DFT results

Ta2ZnSn (Pmmm, No. 47), +0.8% (001) biaxial strain / PBE / lowest optical phonon at the zone centre (negative if imaginary): -53.39 cm⁻¹
Sc2In3AlN6 (Amm2, No. 38) / PBE (remark: doubtful: it includes the strain energy of another functional's geometry) / formation energy: -0.6 eV per atom
ordered CdSe0.25Te0.75 (P3m1, No. 156), +2% biaxial strain in (0001), no Poisson relaxation / r2SCAN / mean distance to the nearest neighbour: 2.804 Å / shortest distance from Se to its first shell of neighbours: 2.686 Å / longest distance from Se to its first shell of neighbours: 2.781 Å
YAgOS (I-4m2), at 6 GPa / HSE06 / calculated smallest direct gap: 2.053 eV
Al3P2As (Imm2) / PBEsol (remark: doubtful) / electron effective mass: 0.31 electron masses
Ge2SSe (Pmc21) / rev-vdW-DF2 / volume: 22 Å³ per atom
SnSrTi2O6 (P4/mmm, No. 123) / PBE / elastic constant C33: 300.8 GPa / elastic constant C44: 95.19 GPa / Poisson's ratio (Hill average): 0.266 / longitudinal speed of sound in a polycrystal: 7.481 km/s / transverse speed of sound in a polycrystal: 4.226 km/s / elastic Debye temperature: 606.5 K
WSeTe, two-dimensional structure / HSE06@PBE / calculated band gap: 1.7 eV
bct Sn (I4/mmm, No. 139) / PBEsol / density of states within about 0.2 eV of the Fermi level: 0.530 states/eV per atom / mean Fermi velocity: 15.52 10⁵ m/s
InGaBiCl (P6_3mc, No. 186) / vdW-DF-cx (remark: doubtful: the gap is so narrow that the bands may be crossed or inverted) / calculated smallest direct gap: 0.181 eV
calomel (HgCl) / B3LYP / calculated band gap: 3.6 eV; vs experimental value: band gap 3.5 eV
ordered Zr0.25Ti0.75Si (Pm, No. 6) / LDA / volume: 15 Å³ per atom
In3GaSe4, sheet / HSE06@PBE (remark: doubtful) / electron affinity: 4.3 eV
Mg10GeBi (C2, No. 5), under 1.5 GPa pressure / PBE / longest distance from Ge to its first shell of neighbours: 3.194 Å / change in volume: -3.477 %
IrPd2NiGe4 (Pm, No. 6) / MACE-MPA-0 (machine-learned potential) (remark: without LO-TO splitting) / highest zone-center phonon: 233 cm⁻¹
Fe2PtNi (P2/m, No. 10), -0.75% (001) biaxial strain / PET-OMat-S (machine-learned potential) / volume: 13 Å³ per atom
Pd3In4Sn (P4mm) / PBE+D3(BJ) / volume: 20 Å³ per atom
cubic CsSnBr3 (Pm-3m), +2.4% biaxial strain in the (111) plane, other dimensions held / PBEsol+SOC (remark: doubtful: the gap is so narrow that the bands may be crossed or inverted) / calculated band gap: 0.1 eV
Na2MnGeS4 (I-42m), -1.2% biaxial strain in the (110) plane / PBEsol / lattice constant a: 7.116 Å / lattice constant c: 6.137 Å / density: 3.226 g/cm³ / mean distance to the nearest neighbour: 2.444 Å / shortest distance from S to its first shell of neighbours: 2.237 Å / longest distance from S to its first shell of neighbours: 2.414 Å
Ag3AuCu2Sn2 (Amm2, No. 38), -0.75% (001) biaxial strain / PBEsol (remark: doubtful) / energy relative to the unstrained cell: 0.481 meV/atom
ScTaO4 (Pnc2, No. 30), [001] axis strained uniaxially by -0.8% / PBE / volume: 12 Å³ per atom
GeSb2Te4, two-dimensional structure / MS2 (remark: doubtful) / ionization energy: 5.1 eV
Ga2AlAs2Sb (I-4m2, No. 119) / PET-MAD-S 1.6 (machine-learned potential) / volume: 25 Å³ per atom
TiSnSSe3, two-dimensional structure, +2% uniaxial strain along the shortest lattice vector / PET-OMAD-S (machine-learned potential) (remark: without LO-TO splitting) / highest zone-center phonon: 312 cm⁻¹
Sn3Ge4SeTe6 (Cm, No. 8), -3% (001) biaxial strain / r2SCAN / volume: 29 Å³ per atom
WSSe, two-dimensional structure, ε_biax = -1.5% in plane / PBEsol (remark: without LO-TO splitting) / highest zone-center phonon: 424 cm⁻¹
AlTaO4 (C2/m, No. 12) / PBE / volume: 12 Å³ per atom; vs experimental value: volume 11.73 Å³/atom (diffraction)
La4Ni3O8 (I4/mmm), +2% biaxial strain in the (001) plane, other dimensions held / PBE / magnetic moment: 0.1 μB per atom
w-InN, [1-100] axis strained uniaxially by -0.75% / PET-OMat-S (machine-learned potential) / volume: 16 Å³ per atom; vs experimental value: unstrained InN (P63mc): volume 15.39 Å³/atom (diffraction)
ordered Cs0.5K0.5I (P-3m1, No. 164) / PBEsol (remark: without LO-TO splitting) / highest zone-center phonon: 118 cm⁻¹
Ga2Sb4Te9, two-dimensional structure / HSEsol (remark: doubtful: the step to a band edge, which was taken from another method's bands, may not hold here) / ionization energy: 4.9 eV
MgGeN2 (P3m1, No. 156) / PBE / bulk modulus: 127 GPa